Crystal & Space group & System & Method & Remark & Result & lab value \\
\hline
CsMgBeF$_5$ & P1 & - & HSE06+BSE & - & binding energy of the lowest direct exciton 2.347 eV; energy of the lowest bright exciton 5.887 eV; refractive index at 589 nm with excitons 1.410 & - \\
MoNiAl$_2$ & Fm$\bar{3}$m & +3% biaxial strain in the (001) plane & HSE06 & - & lowest optical phonon at the zone centre (negative if imaginary) 170.2 cm⁻¹ & - \\
Ag$_2$CdGeSeSTe$_2$ & Cm & - & HSEsol & - & theoretical band gap 0.42 eV & - \\
Sc$_2$Zn$_3$Ge & R$\bar{3}$m & - & PBEsol & - & elastic constant C33 138.9 GPa; elastic constant C44 63.38 GPa; Drude plasma energy (mean over directions) 4.182 eV; Drude plasma energy (in the basal plane) 4.031 eV; Drude plasma energy (along c) 4.468 eV; resistivity times mean free path, ρλ (mean over directions) 13.08 10⁻¹⁶ Ω m² & - \\
PbS & P21/m & at 1.5 GPa & SOGGA & doubtful & mean electronic relative permittivity 11.09; long-wavelength refractive index (mean over directions) 3.330 & PbS (Fm-3m) at ambient pressure: refractive index 4.19 (at 6000 nm); PbS (NaCl type, Fm-3m) at ambient pressure: electronic permittivity 17.2 (300 K) \\
Ag1 N1 Ti3 & #194 & - & PBEsol & - & bulk modulus 148 GPa & - \\
KAlTe$_2$ & C2/c & - & r2SCAN+D3(BJ) & - & theoretical smallest direct gap 2.697 eV & - \\
RbKPdBr$_4$ & Pmmm & at 3 GPa & vdW-DF2 & - & volume 31.6 Å³/atom & - \\
VNbWC$_3$ & I4mm & +0.5% uniaxial strain along [100] & PET-MAD-S 1.6 (machine-learned potential) & - & lowest optical phonon at the zone centre (negative if imaginary) 59.81 cm⁻¹ & - \\
WNi$_2$ & Immm & -1% biaxial strain in the (001) plane & r2SCAN & - & longest distance from Ni to its first shell of neighbours 2.616 Å; strain normal to the (001) plane 0.752 % & - \\
body-centered tetragonal In & - & +1.6% uniaxial strain along [110], other dimensions held & r2SCAN & - & density of states within about 0.2 eV of the Fermi level 0.410 states/eV per atom; mean Fermi velocity 16.33 10⁵ m/s; Drude plasma energy (mean over directions) 10.45 eV; resistivity times mean free path, ρλ (mean over directions) 7.624 10⁻¹⁶ Ω m²; energy relative to the unstrained cell 1.521 meV/atom; uniaxial stress, positive in tension 1.038 GPa & unstrained In (I4/mmm): plasma energy 10.9 eV (unrestricted Drude plus two-Lorentz fit) \\
Mg$_3$Zn$_2$O$_5$ & R$\bar{3}$m & -1.6% biaxial strain in the (0001) plane & r2SCAN & - & mean lattice thermal conductivity at 300 K 13.14 W/(m K); lattice thermal conductivity across the c axis at 300 K 15.45 W/(m K); lattice thermal conductivity along the c axis at 300 K 8.530 W/(m K); mean lattice thermal conductivity at 300 K with a single isotope of each element 13.64 W/(m K) & - \\
Sc$_2$InAuO$_6$ & P$\bar{1}$ & - & r2SCAN+D3(BJ) & doubtful & hole mass (harmonic mean over directions) 3.417 m_e & - \\
V$_2$NiSi$_2$ & P4/mbm & - & HSE06 & - & theoretical band gap 0.00 eV & - \\
PtCuGa$_4$ & P4/mmm & - & PET-OMat-S (machine-learned potential) & - & lowest optical phonon at the zone centre (negative if imaginary) 74.68 cm⁻¹ & - \\
ZrNiAgAl & P-6m2 & - & LDA & - & theoretical band gap 0.00 eV & - \\